Calculated properties

According to AM05, cubic RbHgF3 (#221) (under biaxial strain of +3% in the (001) plane) has an average volume per atom of 20 Å³/atom. As measured, unstrained RbHgF3 (Pm-3m) has a volume of 17.86 Å³/atom (diffraction). At the PBE+D3(BJ) level, trigonal NbW2MoSe8 (#156) (under biaxial strain of -1.2% in the (0001) plane) shows an average volume per atom of 20 Å³/atom. According to PBEsol, rhombohedral ordered ZnSe0.5Te0.5 (#160) has an average volume per atom of 25 Å³/atom. At the revPBE level, tetragonal ordered Sc0.5Al0.5N (#123) (under biaxial strain of -1.2% in the (100) plane) shows an average volume per atom of 10 Å³/atom. At the PET-OMAD-S (machine-learned potential) level, stishovite (SiO2) (#136) shows an average volume per atom of 8 Å³/atom. As measured, SiO2 (P42/mnm) has a volume of 7.75 Å³/atom (diffraction). At the PBE+U level, monoclinic Na2Ti3CrO9 (#12) shows an average volume per atom of 13 Å³/atom. At the rev-vdW-DF2 level, PbSn2O3 (P4/nmm) (+0.75% uniaxial strain along [001]) shows an average volume per atom of 19 Å³/atom. According to PET-MAD-S 1.6 (machine-learned potential), rhombohedral HfWC2 (#166) has an average volume per atom of 11 Å³/atom. At the LDA level, tetragonal WMoCuAl5 (#123) shows an average volume per atom of 14 Å³/atom. According to PBE, orthorhombic ordered Hg0.5Zn0.5O (#65) (uniaxial [100] strain of +3.6%) has an average volume per atom of 16 Å³/atom. According to PET-OMat-S (machine-learned potential), Zr4PtZn (C2/m) has an average volume per atom of 20 Å³/atom. At the SCAN level, rhombohedral RbBiSe2 (#166) shows an average volume per atom of 32 Å³/atom. At the PET-OMat-S (machine-learned potential) level, B19 Mg0.5Cd0.5 shows an average volume per atom of 22 Å³/atom. Experimentally, it has a volume of 21.31 Å³/atom (diffraction). At the PET-OMAD-S (machine-learned potential) level, tetragonal Ca2TaSnO6 (#123) (at a pressure of 2.5 GPa) shows an average volume per atom of 13 Å³/atom. At the optB86b-vdW level, ZrTa (P-3m1) shows an average volume per atom of 20 Å³/atom. At the PBEsol level, CoPtNi2Si4 (Pm) shows an average volume per atom of 13 Å³/atom. At the PET-MAD-S 1.6 (machine-learned potential) level, Cd2Sn2STe3 (Pmmm) shows an average volume per atom of 28 Å³/atom. At the r2SCAN level, Hf2ZrWC4 (C2/m) shows an average volume per atom of 12 Å³/atom. According to rVV10, monoclinic WMo3S3Te5 (#8) has an average volume per atom of 24 Å³/atom. At the r2SCAN level, Cs2LiScCl6 (R-3m) shows an average volume per atom of 28 Å³/atom. When Cs2LiScCl6 (R-3m) is measured, the volume is 27.66 Å³/atom (diffraction). According to MACE-MPA-0 (machine-learned potential), cubic ordered AlSb0.75P0.25 (#215) has an average volume per atom of 27 Å³/atom. According to PET-OMat-S (machine-learned potential), monoclinic ordered Ta0.6Nb0.4C (#12) has an average volume per atom of 11 Å³/atom. According to AM05, hexagonal W9Zr (#187) has an average volume per atom of 17 Å³/atom. At the optB86b-vdW level, orthorhombic W2CoPt (#25) (at a pressure of 4 GPa) shows an average volume per atom of 14 Å³/atom.